DFT results

GGA-PBEsol gives monoclinic ordered In0.25Ga0.75N in Cm, No. 8 (under biaxial strain of +1.5% in the (100) plane) a calculated minimum vertical band gap of 0.947 eV. In experiments on In0.25Ga0.75N (alloy, P63mc), the band gap is 2.55 eV (film, 105 nm, 295 K, optical transmission). HSE06@PBE predicts that PbSi5C5Sn in P3 has a calculated electronic band gap of 1.8 eV. GGA-PBE gives a 2D sheet of Sb2SeTe2 (biaxially strained in plane by +2.4%) a min. optical phonon freq. at Γ (imag. as negative) of 40.67 cm^-1. r²SCAN gives rhombohedral AgBiO2 in R-3m, No. 166 (remark: without LO-TO splitting) a highest-frequency Γ mode without LO–TO splitting of 554 cm^-1. r²SCAN gives cubic PtSi in Pm-3m, No. 221 (under an applied pressure of 1.5 GPa) a calculated electronic band gap of 0.0 eV. In experiments on PtSi (B31, Pnma) at ambient pressure, the band gap is 0 eV (a metal, no gap). GGA-PBE gives trigonal ordered Si0.5Ge0.25Sn0.25 in P3m1, No. 156 (under biaxial strain of +2% in the (0001) plane) a volume of 26 Å³ per atom. PBE+D3(BJ) predicts that monoclinic Hf2ZrSe4Te2 in C2/m, No. 12 has a unit cell dimension a of 14.31 angstrom, a lattice parameter b of 3.769 angstrom, a unit-cell parameter c of 9.003 angstrom, a mass density of 7.253 g/cm³, a ⟨d_NN⟩ of 2.710 angstrom and a ∠(a, c) of the conventional cell of 106.1 degrees. GFN1-xTB (tight binding) predicts that monoclinic ZnIn6SiN8 in Pm, No. 6 has a K_0 of 71 GPa. r²SCAN predicts that trigonal ZrTa3Nb4N8 in P3m1, No. 156 has a volume of 11 Å³ per atom. LAK gives trigonal ordered Ga0.25Al0.75N in P3m1, No. 156 (-1.6% [0001] uniaxial strain) an E_strained − E_unstrained of 3.576 meV/atom and a stress along the uniaxial loading direction (positive for tension) of -5.980 GPa. GGA-PBEsol gives orthorhombic WHfSi2O8 in Imm2, No. 44 a calculated electronic band gap of 0.2 eV. GGA-PBEsol gives trigonal ScGaAl2N4 in P3m1, No. 156 a unit cell dimension a of 3.216 angstrom, a unit-cell parameter c of 10.37 angstrom, a mass density of 4.019 g/cm³, a ⟨d_NN⟩ of 1.932 angstrom, a shortest bond length from Sc to its first coordination sphere of 2.006 angstrom and a distance from Sc to its farthest first-shell neighbor of 2.141 angstrom. GGA-PBE gives tetragonal NbS2 in I41/amd, No. 141 an enthalpy of formation of -1.0 eV atom⁻¹. Experiment gives NbS2 (phase not stated) a formation enthalpy of -356 kJ/mol, or -1.23 eV/atom (298.15 K). GGA-PBE gives cubic Li2PtCd in F-43m, No. 216 a volume of 16 Å³ per atom. GGA-PBEsol gives hexagonal TiWN2 in P-6m2, No. 187 (under biaxial strain of -1% in the (0001) plane) a unit cell dimension a of 2.838 angstrom, a unit-cell parameter c of 5.458 angstrom, a mass density of 11.32 g/cm³, a ⟨d_NN⟩ of 2.122 angstrom, a shortest bond length from N to its first coordination sphere of 2.111 angstrom and a distance from N to its farthest first-shell neighbor of 2.154 angstrom. GGA-PBEsol predicts that monoclinic Zn2SbAsO7 in C2/m, No. 12 has an average of the 4 shortest interatomic distances from the Sb site of 1.923 angstrom.